Crystal & Space group & Case & Functional & Remark & Result & measured \\
\hline
AlB2-type TaB2 & P6/mmm & compare: mixture & DFT (LDA) & - & LDA equilibrium volume 8.85 Å³ per atom; E$_{f}$ (LDA) -0.719 eV/atom & volume = 8.90 Å³/atom (diffraction), formation enthalpy = -209.2 kJ/mol (298 K) \\
Ge1 H1 Hf1 & Cmcm, orthorhombic & - & DFT (r2SCAN) & - & formation enthalpy -0.30 eV/atom & - \\
Nb4 Si1 Te4 & Pbam, orthorhombic & - & DFT (r2SCAN) & - & average volume per atom 28.0 Å³ per atom & - \\
Ti2ZnN & Cmcm & - & DFT (r2SCAN) & - & r2SCAN London penetration depth λ$_{L}$ in the clean limit, including any SOC correction 77 nm; intrinsic coherence length ξ$_{0}$ (r²SCAN, SOC-corrected where applicable) 333 nm; λ$_{ep}$⟨(ħω)²⟩ in r²SCAN, including any correction for spin–orbit coupling 541 meV²; logarithmic average phonon frequency ω$_{log}$ in r2SCAN, including any spin-orbit correction 24.1 meV & - \\
As1 Cu1 Mg1(100) & Pnma, orthorhombic & - & DFT (r2SCAN) & may be polar & surface formation energy 0.85 J/m^2 & - \\
La2 O5 S2 Zr2(001) & I4/mmm, tetragonal & - & DFT (r2SCAN) & - & surface formation energy 0.44 J/m^2 & - \\
YMgCo2Ni2 & Imm2 & (013) surface & DFT (r2SCAN) & - & surface formation energy 1.77 J/m^2 & - \\
gamma-ferrous orthosilicate & Fd$\bar{3}$m, cubic & - & r²SCAN+U & - & formation enthalpy -2.19 eV/atom & formation enthalpy = -1472 kJ/mol (298.15 K) \\